CeSeF (P4/nmm): theory against experiment

### Lattice constant a
| source | value | notes |
|---|---|---|
| DFT-PBEsol | 3.988 Å | calculated |
| lab | 4.09 Å | PbFCl type |

### Lattice constant c
| source | value | notes |
|---|---|---|
| DFT-PBEsol | 7.135 Å | calculated |
| lab | 7.15 Å | powder XRD |